Relaxed structures from a DFT study of Ge on Se's site in Bi2Se3 (R-3m)

They can include metastable forms and reference structures, such as a clean host or a free molecule. Learned potentials proposed many of the starting structures, and made any amorphous part.

A periodic cell (Bi20GeSe29, charge +1, net moment 3 μB), relaxed in HSE06:
50
Lattice="-10.3616 3.5894 0 -4.1447 -4.7858 -9.76 -6.217 -5.9823 9.76" pbc="T T T"
Se -14.5 -1.203 -9.746
Bi -12.446 -2.409 -7.8
Bi -8.322 -2.399 -7.845
Se -10.361 -3.604 -6.333
Se -6.133 -3.634 -6.235
Se -14.512 -3.463 -6.182
Se -12.561 -0.072 -6.147
Ge -14.421 -1.18 -4.435
Se -16.594 -4.829 -3.422
Se -12.418 -4.812 -3.423
Se -8.302 -4.802 -3.428
Se -10.345 -1.216 -3.446
Se -6.23 -1.193 -3.445
Bi -6.177 -5.971 -2.061
Bi -4.134 -2.403 -2.068
Bi -12.474 -2.325 -2.142
Bi -18.676 -5.986 -1.893
Bi -14.512 -5.989 -1.894
Bi -10.345 -5.983 -1.882
Bi -8.264 -2.397 -1.869
Bi -10.38 1.208 -1.882
Se -12.426 -7.191 0.039
Se -8.238 -7.173 -0.011
Se -6.204 -3.599 -0.033
Se -10.41 -3.494 0.018
Se -4.134 -0.074 -0.047
Se -12.443 -0.005 -0.011
Se -8.306 0.012 0.02
Se -16.543 -7.217 0.075
Se -14.581 -3.624 0.065
Bi -10.335 -8.37 1.94
Bi -12.424 -4.796 1.928
Bi -8.274 -4.768 1.881
Bi -16.495 -4.712 1.887
Bi -14.483 -1.172 1.904
Bi -10.383 -1.239 1.902
Bi -6.214 -1.234 1.889
Bi -2.064 -1.213 1.904
Se -14.499 -5.985 3.43
Se -10.343 -5.963 3.432
Se -6.195 -5.939 3.421
Se -12.433 -2.39 3.438
Se -8.293 -2.39 3.415
Se -4.14 -2.377 3.434
Se -8.288 -7.149 6.315
Se -10.366 -3.591 6.344
Se -14.524 -3.599 6.35
Se -6.205 -3.577 6.36
Bi -12.444 -4.782 7.854
Bi -8.303 -4.773 7.878

A periodic cell (Bi20GeSe29, charge +4), relaxed in DD-RSH-CAM with forces of up to 0.15 eV/Å left:
50
Lattice="-10.3616 3.5894 0 -4.1447 -4.7858 -9.76 -6.217 -5.9823 9.76" pbc="T T T"
Bi -12.485 -2.407 -7.826
Bi -8.457 -2.308 -7.849
Se -6.187 -3.571 -6.448
Se -14.476 -3.626 -6.253
Se -10.332 -3.551 -6.316
Se -12.417 -0.026 -6.262
Ge -5.793 -3.798 -4.037
Se -12.401 -4.817 -3.475
Se -8.051 -4.712 -3.506
Se -6.157 -1.337 -3.475
Se -16.579 -4.781 -3.436
Se -10.306 -1.255 -3.393
Bi -18.715 -6.012 -2.01
Bi -14.498 -5.983 -1.966
Bi -10.478 -6.108 -1.9
Bi -12.246 -2.528 -1.869
Bi -10.316 1.195 -1.91
Bi -8.251 -2.353 -1.796
Bi -6.257 -6.141 -1.712
Bi -4.041 -2.277 -1.726
Se -12.314 -7.186 -0.112
Se -8.205 -7.135 -0.056
Se -10.455 -3.561 -0.104
Se -4.101 -0.094 -0.078
Se -20.683 -7.165 -0.002
Se -16.559 -7.231 -0.022
Se -14.491 -3.667 0.045
Se -8.242 -0.017 0.015
Se -6.192 -3.614 0.068
Se -12.39 -0.042 0.054
Bi -2.002 -1.39 1.884
Bi -10.234 -8.388 1.951
Bi -12.392 -4.821 1.984
Bi -8.182 -4.774 2.041
Bi -16.533 -4.747 1.994
Bi -6.18 -1.255 1.959
Bi -14.454 -1.243 1.963
Bi -10.304 -1.236 2.019
Se -14.513 -6.013 3.483
Se -10.302 -5.998 3.482
Se -6.209 -5.989 3.547
Se -12.385 -2.443 3.502
Se -8.218 -2.392 3.544
Se -4.074 -2.431 3.47
Se -6.228 -3.63 6.222
Se -8.283 -7.25 6.319
Se -14.485 -3.617 6.282
Se -10.371 -3.612 6.287
Bi -8.281 -4.817 7.774
Bi -12.42 -4.674 7.898

A periodic cell (Bi20GeSe29, charge +3, net moment 1 μB), relaxed in DD-RSH-CAM:
50
Lattice="-10.3616 3.5894 0 -4.1447 -4.7858 -9.76 -6.217 -5.9823 9.76" pbc="T T T"
Bi -12.434 -2.443 -7.898
Bi -8.424 -2.348 -7.905
Se -10.378 -3.573 -6.316
Se -6.047 -3.607 -6.208
Se -14.521 -3.466 -6.221
Se -12.574 -0.082 -6.169
Ge -14.49 -1.185 -4.946
Se -6.198 -1.212 -3.457
Se -16.576 -4.782 -3.422
Se -8.275 -4.812 -3.414
Se -12.422 -4.75 -3.406
Se -10.384 -1.243 -3.395
Bi -18.705 -5.995 -1.983
Bi -14.512 -5.978 -1.93
Bi -10.381 -6.021 -1.935
Bi -8.216 -2.39 -1.904
Bi -4.145 -2.394 -1.906
Bi -10.378 1.226 -1.902
Bi -6.312 -6.008 -1.823
Bi -12.289 -2.413 -1.807
Se -8.178 -7.125 -0.069
Se -4.146 -0.085 -0.059
Se -10.342 -10.744 -0.007
Se -12.41 -7.188 0.045
Se -6.228 -3.591 0.033
Se -10.467 -3.508 -0.007
Se -8.3 0.005 0.034
Se -16.536 -7.191 0.107
Se -14.571 -3.633 0.138
Se -12.435 0.022 0.059
Bi -2.098 -1.227 1.848
Bi -10.374 -8.337 1.9
Bi -16.445 -4.703 1.919
Bi -10.363 -1.261 1.927
Bi -6.227 -1.21 1.949
Bi -12.43 -4.825 2.016
Bi -8.212 -4.783 2.021
Bi -14.459 -1.151 1.99
Se -14.528 -6 3.493
Se -10.331 -5.996 3.497
Se -6.196 -5.929 3.529
Se -12.407 -2.386 3.505
Se -8.294 -2.387 3.497
Se -4.109 -2.335 3.488
Se -8.329 -7.188 6.33
Se -14.535 -3.612 6.281
Se -10.381 -3.58 6.304
Se -6.218 -3.597 6.279
Bi -12.457 -4.789 7.801
Bi -8.321 -4.784 7.847

A periodic cell (Bi20GeSe29, charge +2), relaxed in DD-RSH-CAM:
50
Lattice="-10.3616 3.5894 0 -4.1447 -4.7858 -9.76 -6.217 -5.9823 9.76" pbc="T T T"
Bi -8.295 -2.401 -7.797
Bi -12.383 -2.285 -7.809
Se -6.166 -3.698 -6.361
Se -14.591 -3.523 -6.37
Se -10.364 -3.53 -6.25
Se -12.409 0.064 -6.224
Ge -6.207 -5.982 -4.833
Se -12.375 -4.8 -3.407
Se -10.348 -1.218 -3.419
Se -6.167 -1.187 -3.436
Se -8.176 -4.774 -3.284
Se -16.532 -4.667 -3.283
Bi -10.365 1.217 -1.974
Bi -10.317 -6.052 -1.866
Bi -18.617 -5.971 -1.892
Bi -14.391 -5.993 -1.889
Bi -4.19 -2.485 -1.894
Bi -12.38 -2.411 -1.853
Bi -8.236 -2.29 -1.848
Bi -6.02 -5.81 -1.656
Se -10.387 -3.489 -0.051
Se -4.155 0.007 -0.077
Se -12.377 -7.186 -0.006
Se -20.651 -7.117 -0.041
Se -12.426 -0.047 -0.019
Se -16.569 -7.174 0.113
Se -8.241 -7.174 0.087
Se -14.439 -3.554 0.119
Se -6.161 -3.502 0.095
Se -8.256 -0.002 0.085
Bi -2.017 -1.155 1.594
Bi -10.231 -8.316 1.9
Bi -10.356 -1.234 1.933
Bi -16.517 -4.788 1.999
Bi -12.392 -4.828 2.001
Bi -8.215 -4.765 2.006
Bi -14.41 -1.245 2.003
Bi -6.254 -1.091 1.964
Se -3.952 -2.259 3.44
Se -14.449 -5.986 3.525
Se -10.286 -5.959 3.507
Se -6.177 -5.916 3.534
Se -12.38 -2.432 3.523
Se -8.266 -2.343 3.499
Se -8.322 -7.229 6.329
Se -14.508 -3.561 6.286
Se -10.346 -3.551 6.3
Se -6.151 -3.608 6.319
Bi -8.281 -4.783 7.823
Bi -12.426 -4.745 7.801

A periodic cell (Bi20GeSe29, charge +1, net moment 1 μB), relaxed in DD-RSH-CAM with forces of up to 0.10 eV/Å left:
50
Lattice="-10.3616 3.5894 0 -4.1447 -4.7858 -9.76 -6.217 -5.9823 9.76" pbc="T T T"
Bi -8.333 -2.427 -7.885
Bi -12.481 -2.458 -7.767
Se -14.541 -3.595 -6.283
Se -10.357 -3.606 -6.302
Se -6.211 -3.583 -6.255
Se -12.684 -0.143 -5.987
Ge -14.197 -1.03 -4.2
Se -12.445 -4.843 -3.511
Se -10.31 -1.232 -3.5
Se -6.266 -1.173 -3.511
Se -16.595 -4.832 -3.432
Se -8.291 -4.804 -3.43
Bi -12.441 -2.363 -2.268
Bi -4.128 -2.404 -2.258
Bi -6.367 -6.067 -1.857
Bi -18.696 -6.03 -1.949
Bi -14.558 -6.019 -1.884
Bi -10.409 -5.969 -1.92
Bi -8.267 -2.411 -1.867
Bi -10.39 1.205 -1.88
Se -8.176 -7.121 -0.108
Se -16.575 -7.178 0.039
Se -10.362 -3.583 -0.007
Se -6.186 -3.596 -0.035
Se -12.431 0.007 0.002
Se -8.287 0.04 0.01
Se -4.145 0.031 0.019
Se -12.392 -7.169 0.057
Se -14.596 -3.651 0.128
Bi -2.09 -1.244 1.84
Bi -16.409 -4.694 1.943
Bi -8.251 -4.718 1.877
Bi -14.463 -1.156 1.929
Bi -10.392 -1.212 1.872
Bi -6.205 -1.217 1.902
Bi -10.446 -8.415 2.043
Bi -12.379 -4.787 1.967
Se -6.16 -5.916 3.448
Se -8.274 -2.375 3.431
Se -10.323 -5.982 3.465
Se -14.472 -5.944 3.464
Se -4.119 -2.355 3.456
Se -12.403 -2.35 3.464
Se -8.242 -7.105 6.255
Se -14.527 -3.624 6.311
Se -10.364 -3.585 6.33
Se -6.239 -3.601 6.322
Bi -12.439 -4.787 7.857
Bi -8.304 -4.777 7.873
Se -16.554 -2.4 9.758

A periodic cell (Bi20GeSe29), relaxed in DD-RSH-CAM:
50
Lattice="-10.3616 3.5894 0 -4.1447 -4.7858 -9.76 -6.217 -5.9823 9.76" pbc="T T T"
Se -14.489 -1.202 -9.755
Bi -8.353 -2.406 -7.899
Bi -12.518 -2.451 -7.701
Se -14.56 -3.655 -6.288
Se -10.367 -3.594 -6.29
Se -6.288 -3.55 -6.285
Se -12.897 -0.252 -5.828
Ge -14.394 -1.142 -3.961
Se -16.606 -4.852 -3.478
Se -12.455 -4.808 -3.488
Se -8.315 -4.772 -3.503
Se -10.29 -1.215 -3.495
Se -6.236 -1.19 -3.497
Bi -4.076 -2.425 -2.201
Bi -12.449 -2.274 -2.228
Bi -6.299 -5.999 -2.106
Bi -18.676 -5.995 -1.914
Bi -14.531 -6.006 -1.888
Bi -10.401 -5.958 -1.919
Bi -8.251 -2.385 -1.87
Bi -10.358 1.221 -1.89
Se -8.125 -7.102 -0.158
Se -16.613 -7.168 0.016
Se -12.391 -7.162 0.037
Se -10.29 -3.625 0.019
Se -6.166 -3.6 -0.033
Se -12.409 0.024 0.009
Se -8.269 0.033 0.009
Se -4.138 0.048 0.046
Se -14.575 -3.648 0.114
Bi -8.241 -4.744 1.825
Bi -2.099 -1.232 1.842
Bi -12.373 -4.797 1.945
Bi -16.419 -4.664 1.88
Bi -14.463 -1.165 1.92
Bi -10.37 -1.24 1.874
Bi -6.203 -1.221 1.881
Bi -10.437 -8.437 2.095
Se -14.481 -5.918 3.434
Se -6.122 -5.928 3.439
Se -8.256 -2.399 3.413
Se -10.318 -5.988 3.467
Se -12.388 -2.367 3.454
Se -4.121 -2.362 3.45
Se -8.209 -7.112 6.253
Se -14.5 -3.613 6.319
Se -10.354 -3.584 6.327
Se -6.242 -3.601 6.325
Bi -12.429 -4.79 7.854
Bi -8.288 -4.776 7.87

A periodic cell (Bi20GeSe29, charge -1, net moment 1 μB), relaxed in DD-RSH-CAM:
50
Lattice="-10.3616 3.5894 0 -4.1447 -4.7858 -9.76 -6.217 -5.9823 9.76" pbc="T T T"
Bi -12.435 -2.393 -7.789
Bi -8.278 -2.442 -7.819
Se -14.51 -3.565 -6.272
Se -10.37 -3.591 -6.291
Se -6.204 -3.609 -6.261
Se -12.456 -0.03 -6.228
Ge -14.491 -1.209 -3.818
Se -16.594 -4.831 -3.463
Se -12.43 -4.836 -3.46
Se -8.332 -4.784 -3.493
Se -10.336 -1.199 -3.497
Se -6.254 -1.195 -3.492
Bi -6.164 -5.918 -2.169
Bi -12.48 -2.334 -2.155
Bi -4.145 -2.466 -2.144
Bi -18.651 -5.974 -1.871
Bi -14.512 -5.966 -1.876
Bi -10.353 -5.977 -1.874
Bi -8.287 -2.391 -1.893
Bi -10.381 1.204 -1.894
Se -16.574 -7.19 0.026
Se -12.434 -7.172 0.029
Se -8.308 -7.206 0.044
Se -14.53 -3.612 0.041
Se -10.319 -3.593 0.034
Se -6.219 -3.585 -0.01
Se -12.417 0.006 0.005
Se -8.296 -0.004 -0.005
Se -10.363 3.575 0.01
Se -4.136 0.046 0.054
Bi -12.442 -4.773 1.9
Bi -8.286 -4.767 1.864
Bi -16.543 -4.747 1.923
Bi -14.503 -1.195 1.88
Bi -10.381 -1.198 1.902
Bi -6.206 -1.229 1.885
Bi -2.078 -1.208 1.901
Bi -10.321 -8.359 1.956
Se -6.168 -5.956 3.441
Se -14.491 -5.934 3.448
Se -12.434 -2.363 3.437
Se -8.281 -2.382 3.428
Se -4.145 -2.388 3.442
Se -10.348 -5.966 3.453
Se -8.26 -7.154 6.273
Se -10.365 -3.594 6.344
Se -14.5 -3.595 6.353
Se -6.221 -3.601 6.357
Bi -12.433 -4.796 7.866
Bi -8.3 -4.791 7.873

A periodic cell (Bi20GeSe29, charge -2), relaxed in DD-RSH-CAM:
50
Lattice="-10.3616 3.5894 0 -4.1447 -4.7858 -9.76 -6.217 -5.9823 9.76" pbc="T T T"
Se -4.159 -4.793 -9.737
Bi -12.42 -2.388 -7.794
Bi -8.27 -2.445 -7.826
Se -14.511 -3.573 -6.276
Se -10.385 -3.585 -6.287
Se -6.259 -3.605 -6.266
Se -12.391 0.009 -6.256
Ge -14.519 -1.213 -3.904
Se -12.453 -4.826 -3.451
Se -8.321 -4.769 -3.472
Se -10.359 -1.186 -3.479
Se -6.258 -1.216 -3.47
Se -16.573 -4.82 -3.445
Bi -6.085 -5.889 -2.112
Bi -4.161 -2.545 -2.118
Bi -12.584 -2.304 -2.108
Bi -18.638 -5.963 -1.866
Bi -14.505 -5.97 -1.89
Bi -10.349 -5.948 -1.881
Bi -8.322 -2.392 -1.905
Bi -10.387 1.19 -1.902
Se -16.605 -7.183 0.012
Se -12.435 -7.19 0.039
Se -14.482 -3.596 0.029
Se -6.213 -3.575 0.028
Se -12.406 0.013 0.022
Se -8.285 0.006 0.017
Se -8.357 -7.225 0.077
Se -10.289 -3.61 0.063
Se -4.136 0.051 0.061
Bi -10.309 -8.346 1.944
Bi -16.545 -4.756 1.92
Bi -12.433 -4.776 1.902
Bi -8.296 -4.768 1.874
Bi -14.505 -1.205 1.893
Bi -10.375 -1.197 1.904
Bi -6.204 -1.226 1.896
Bi -2.085 -1.199 1.915
Se -14.478 -5.92 3.447
Se -12.421 -2.375 3.445
Se -8.275 -2.384 3.442
Se -10.346 -5.965 3.474
Se -6.148 -5.971 3.456
Se -4.15 -2.399 3.455
Se -8.268 -7.183 6.293
Se -10.363 -3.602 6.348
Se -14.494 -3.591 6.362
Se -6.231 -3.59 6.362
Bi -12.434 -4.813 7.871
Bi -8.295 -4.804 7.885

A periodic cell (Bi20GeSe29, charge +1, net moment 1 μB), relaxed in DD-RSH-CAM:
50
Lattice="-10.3616 3.5894 0 -4.1447 -4.7858 -9.76 -6.217 -5.9823 9.76" pbc="T T T"
Se -14.5 -1.201 -9.746
Bi -12.443 -2.41 -7.8
Bi -8.319 -2.402 -7.841
Se -10.36 -3.603 -6.319
Se -6.13 -3.634 -6.218
Se -14.512 -3.456 -6.164
Se -12.562 -0.071 -6.131
Ge -14.425 -1.181 -4.448
Se -10.345 -1.218 -3.46
Se -6.228 -1.197 -3.458
Se -16.596 -4.828 -3.434
Se -12.418 -4.814 -3.44
Se -8.298 -4.804 -3.441
Bi -6.17 -5.968 -2.062
Bi -4.134 -2.411 -2.071
Bi -12.481 -2.325 -2.145
Bi -18.677 -5.987 -1.899
Bi -14.511 -5.988 -1.9
Bi -10.345 -5.982 -1.889
Bi -8.265 -2.397 -1.874
Bi -10.381 1.207 -1.887
Se -12.426 -7.19 0.039
Se -8.235 -7.171 -0.015
Se -6.205 -3.599 -0.03
Se -10.41 -3.496 0.018
Se -4.136 -0.075 -0.05
Se -12.443 -0.006 -0.009
Se -8.305 0.012 0.019
Se -16.543 -7.217 0.073
Se -14.578 -3.624 0.066
Bi -10.334 -8.366 1.942
Bi -12.424 -4.795 1.933
Bi -8.276 -4.768 1.887
Bi -16.5 -4.714 1.892
Bi -14.483 -1.173 1.909
Bi -10.382 -1.235 1.907
Bi -6.214 -1.234 1.894
Bi -2.066 -1.213 1.905
Se -14.501 -5.985 3.443
Se -10.344 -5.961 3.449
Se -6.195 -5.94 3.436
Se -8.294 -2.388 3.431
Se -4.14 -2.376 3.449
Se -12.432 -2.388 3.452
Se -8.29 -7.15 6.302
Se -14.525 -3.6 6.334
Se -10.366 -3.592 6.329
Se -6.205 -3.579 6.344
Bi -12.444 -4.783 7.847
Bi -8.303 -4.772 7.872
